Computed values

We ran PET-MAD-S 1.6 (machine-learned potential) on Pb2SeTe [R-3m] (+1% biaxial strain in the (0001) plane) and found that its wavenumber of the lowest-lying optical phonon at the Brillouin zone centre (negative if imaginary) is 29.45 cm⁻¹.

When HfNiGeSi [Pmn21, orthorhombic] is calculated with GGA-PBEsol, the cell volume per atom is 14.7 Å³/atom.

We ran GGA-PBE on MnS [Cmc21] (+4.5% shear strain between [100] and [010]) and found that its largest on-site spin moment is 3.978 μB. In the lab, unstrained MnS (α, Fm-3m) shows an ordered moment of 5 μB (for Mn, low temperature, neutron diffraction).

When ordered Ta1.5Nb0.5O5 [Pm, monoclinic] (ε_biax = -1% in the (001) plane) is calculated with SevenNet-l3i5 (machine-learned potential), the cell volume per atom is 14.1 Å³/atom.

When SnGeSSe3 [P3m1, trigonal] (-1% uniaxial strain parallel to [1-100]) is calculated with PET-MAD-S 1.6+D3(BJ) (machine-learned potential), the E(ε) − E(0) is 0.497 meV atom⁻¹ and the stress along the uniaxial loading direction (positive for tension) is -0.778 GPa.

When AgCu7O4 [R-3m] (-4.5% uniaxial strain along [1-100]) is calculated with GGA-PBE, the a-axis length is 5.947 angstrom, the c lattice constant is 16.04 angstrom, the ρ is 6.090 g/cm3, the average nearest-neighbor distance is 1.888 angstrom, the shortest center-to-vertex distance in the O coordination polyhedron is 1.832 angstrom and the longest O–X distance (X = first-shell neighbor) is 1.921 angstrom.

When ordered Zn0.5Cd0.5O [P4/mmm, tetragonal] is calculated with GGA-PBEsol, the density of states at the Fermi level is 0.056 states/eV per atom.

When TiMo3CN3 [P3m1, trigonal] (ε_biax = -0.8% in the (0001) plane) is calculated with r²SCAN, the density of states N(E) averaged over approximately EF ± 0.2 eV is 0.296 states/eV per atom, the E(ε) − E(0) is 2.976 meV atom⁻¹ and the direction-averaged in-plane stress σip (positive for tension) is -5.915 GPa.

When NiRu3Si8 [Pm-3m] is calculated with LDA, the ρ is 5.741 g/cm3, the average nearest-neighbor distance is 2.328 angstrom, the a-axis length is 5.536 angstrom and the avg. NN distance at the Ru site (8 neighbors) is 2.434 angstrom.

We ran rVV10 on InB3N4 [Imm2, orthorhombic] and found that its formation energy is -0.11 eV/atom.

We ran HSE06@PBE on cesium silver antimony bromide double perovskite [Fm-3m, cubic] (ε_biax = -1% in the (001) plane) and found that its calculated energy band gap is 1.53 eV. In the lab, unstrained Cs2AgSbBr6 (double perovskite, Fm-3m) shows a band gap of 1.64 eV (indirect).

When HgSiSb2 [R3m, rhombohedral] (at 4.5 gigapascals) is calculated with GGA-PBE, the density of states N(E) averaged over approximately EF ± 0.2 eV is 0.375 states/eV per atom.

When Li2TaNbO6 [R3] is calculated with GGA-PBEsol, the cell volume per atom is 10.6 Å³/atom.

When NiPt [R-3m] (on the lattice of NiFe) is calculated with WC, the net magnetization is 0.41 μ_B/atom. As measured, unstrained NiPt (disordered, Fm-3m) has a saturation moment per atom of 0.25 μB (disordered, vibrating sample magnetometer).

When PbCaHfSnO6 [F-43m, cubic] is calculated with GGA-PBEsol (remark: doubtful), the conduction-band effective mass is 0.36 m₀.

We ran GGA-PBEsol on ThFe4Al8 [I4/mmm, tetragonal] and found that its wavenumber of the lowest-lying optical phonon at the Brillouin zone centre (negative if imaginary) is 107.1 cm⁻¹.

When fluorite-type platinum dialuminide [Fm-3m, cubic] is calculated with GGA-PBE, the density of states N(E) averaged over approximately EF ± 0.2 eV is 0.392 states/eV per atom and the average electron speed at the Fermi level is 9.928 10⁵ m/s.

When NiMn [P-6m2] is calculated with r²SCAN+rVV10 (remark: not the ground state; doubtful), the cell volume per atom is 10.3 Å³/atom. In experiments on NiMn (P4/mmm), the volume is 11.89 Å³/atom (diffraction).

We ran LDA on a sheet of MoZrSe2Te2 (remark: doubtful) and found that its E_vac − EF is 5.26 eV.

We ran RPBE on NbTi3Si4 [Pmmm] (remark: doubtful: it includes the strain energy of another functional's geometry) and found that its formation energy is -0.44 eV/atom.

When PtNiGe2 [Pmc21, orthorhombic] is calculated with RPBE, the density of states N(E) averaged over approximately EF ± 0.2 eV is 0.283 states/eV per atom.

We ran GGA-PBEsol on an atomically thin sheet of PtTe2 (platinum ditelluride) (uniaxial strain εxx = +1.5%, x ∥ shortest lattice vector) (remark: doubtful) and found that its conduction-band effective mass is 0.19 m₀.

We ran r²SCAN+rVV10 on CoNi4Si10 [I4/mmm, tetragonal] and found that its density of states N(E) averaged over approximately EF ± 0.4 eV is 0.193 states/eV per atom.

We ran GLLB-SC on Y2SiGeO7 [Cm, monoclinic] (remark: doubtful) and found that its hole eff. mass (directional harmonic avg.) is 3.363 m₀.

We ran LDA on wurtzite gallium phosphide [P63mc, hexagonal] and found that its formation energy is -0.42 eV/atom. Measurements on GaP (cubic, F-43m) find a formation enthalpy of -0.529 eV/atom.

When SmCoAl [Pnma] is calculated with GGA-PBE, the cell volume per atom is 18.6 Å³/atom.

We ran GGA-PBE on Sr2HfRuO6 [I4/m, tetragonal] and found that its density of states N(E) averaged over approximately EF ± 0.2 eV is 0.282 states/eV per atom, its spin polarisation near the Fermi level is -98.77 % and its largest on-site spin moment is 1.401 μB.

When Se (selenium) [Pmma, orthorhombic] (ε_biax = +2.4% in the (100) plane) is calculated with GGA-PBEsol, the density of states N(E) averaged over approximately EF ± 0.2 eV is 0.496 states/eV per atom, the E(ε) − E(0) is 7.000 meV atom⁻¹ and the direction-averaged in-plane stress σip (positive for tension) is 2.281 GPa.

When TiMoAl6 [P4/mmm] is calculated with LDA, the density of states N(E) averaged over approximately EF ± 0.2 eV is 0.338 states/eV per atom.

We ran HSE06@PBE on MgGeN2 (magnesium germanium nitride) [P3m1, trigonal] (at 8 gigapascals) and found that its calculated direct band gap is 1.794 eV. In experiments on MgGeN2 (Pna21), the band gap is 4.28 eV (film, optical transmittance).

When SnSi6C7 [R3m, rhombohedral] (+3% uniaxial strain parallel to [1-100]) is calculated with PET-OMat-S (machine-learned potential), the E(ε) − E(0) is 11.88 meV atom⁻¹ and the stress along the uniaxial loading direction (positive for tension) is 11.12 GPa.

When NaTiSSe [Pmm2] (+3% biaxial strain in the (001) plane, other dimensions held) is calculated with HSE, the largest on-site spin moment is 0.967 μB.